Simulation summary

Task: estimate the HSE result for NaIrS2 (R-3m).
Answer: calculated widest band gap in the vicinity of the Fermi level 2.149 eV and calculated energy gap between occupied and unoccupied states 2.149 eV

Task: estimate the DD-RSH-CAM result for a neutral Br vacancy (3-fold site) in Cs2ThBr5I (I4mm) (36-atom cell).
Answer: calculated widest band gap in the vicinity of the Fermi level 3.754 eV, calculated energy gap between occupied and unoccupied states 2.605 eV, total magnetization of the cell 1 μ_B and maximum spin magnetic moment on a single atom 0.278 μ_B

Task: estimate the HSE06+D3(BJ) result for TeOSe (P21/m).
Answer: calculated widest band gap in the vicinity of the Fermi level 1.956 eV and calculated energy gap between occupied and unoccupied states 1.956 eV

Q: What does HSE give for the point defect Te_{Sb} (site 4 of 4) in Al3In3As2Sb4 (Cm) (Te doping level: 25%)?
A: The calculated widest band gap in the vicinity of the Fermi level is 0.323 eV and the calculated energy gap between occupied and unoccupied states is 0.000 eV.

Q: What does HSE06+D3(BJ) give for SnPt3SeS7 (P1)?
A: The calculated widest band gap in the vicinity of the Fermi level is 1.378 eV and the calculated energy gap between occupied and unoccupied states is 1.378 eV.

Task: estimate the HSE result for the neutral point defect Va_{Zn} (site 6 of 7) in Zn7MgS7Te (P1) (supercell of 32 atoms) (remark: doubtful: the moment doesn't fit the electron count, so bands are partly filled on this k-mesh).
Answer: calculated widest band gap in the vicinity of the Fermi level 2.097 eV, calculated energy gap between occupied and unoccupied states 0.000 eV, total magnetization of the cell 1 μ_B and maximum spin magnetic moment on a single atom 0.313 μ_B

Task: estimate the HSE06+D3(BJ) result for the point defect Te_{I} (next to 1 Li and 2 Sc) in ScLiI4 (C2/m) (1/24 substitution) (remark: doubtful).
Answer: calculated widest band gap in the vicinity of the Fermi level 1.266 eV

Q: What does GFN1-xTB (tight binding) give for an isolated sheet of TiZrS4?
A: The calculated widest band gap in the vicinity of the Fermi level is 0.458 eV and the calculated energy gap between occupied and unoccupied states is 0.458 eV.

Q: What does RS-DDH give for the point defect Bi_{Mg} in wurtzite-derived MgGeN2 (1/8 substitution) (remark: doubtful)?
A: The calculated widest band gap in the vicinity of the Fermi level is 1.683 eV.
Measurements on MgGeN2 (Pna21) find a band gap of 4.28 eV (film, optical transmittance).

Q: What does GGA-PBEsol give for the point defect Sn_{P} in CdGeP2 chalcopyrite (1/16 substitution)?
A: The calculated widest band gap in the vicinity of the Fermi level is 0.252 eV and the calculated energy gap between occupied and unoccupied states is 0.000 eV.
Experiment gives undoped CdGeP2 (chalcopyrite, I-42d) a band gap of 1.72 eV (298 K, direct).

Q: What does HSE give for the point defect Se_{O} (4-fold site) in VBiMg2O6 (Cmcm) (1/24 substitution)?
A: The calculated widest band gap in the vicinity of the Fermi level is 3.803 eV and the calculated energy gap between occupied and unoccupied states is 3.803 eV.

Task: estimate the HSE result for the neutral point defect Sn_{Ga} (site 1 of 2) in SnGa2MgO6 (R3) (supercell of 40 atoms).
Answer: calculated widest band gap in the vicinity of the Fermi level 3.909 eV and calculated energy gap between occupied and unoccupied states 0.000 eV